Simulation summary

Crystal & Space group & System & Theory & Calculated smallest valence-to-conduction band gap at the same k-point [eV] & expt. \\
\hline
cubic CdF₈Sr₃ & Pm3̄m & cell parameters taken from Ca₃CdF₈ & HSE06@PBE & 7.626 & - \\
hexagonal lithium antimonide & - & - & HSE06@PBE & 2.531 & Li3Sb (Fm-3m): smallest direct gap = 3.1 eV (film, optical) \\